We ran PET-OMat-S+D3(BJ) (machine-learned potential) on As2Te3 [C2/m] (+1.6% uniaxial strain along [100]) (remark: without LO-TO splitting) and found that its highest zone-center phonon is 198 cm-1. When unstrained As2Te3 (alpha, monoclinic, C2/m) is measured, the highest zone-centre phonon is 200 cm⁻¹ (powder, 300 K, Raman spectroscopy). We ran PBE+D3(BJ) on WSSe [P-3m1] (remark: without LO-TO splitting) and found that its highest zone-center phonon is 421 cm-1. When WSSe (P3m1) is measured, the highest zone-centre phonon is 422 cm⁻¹ (film, 1 layer, 10 K, Raman). When Al2CuNi [P4/mmm] (-3% biaxial strain in the (110) plane) is calculated with PBE (remark: without LO-TO splitting), the highest zone-center phonon is 372 cm-1. We ran PBE on Sn [P63/mmc] (remark: without LO-TO splitting) and found that its highest zone-center phonon is 180 cm-1. In the lab, Sn (β-Sn, I41/amd) shows a highest zone-centre phonon of 126.6 cm⁻¹ (Γ5 mode, zero-pressure value of fit to pressure data, Raman spectroscopy).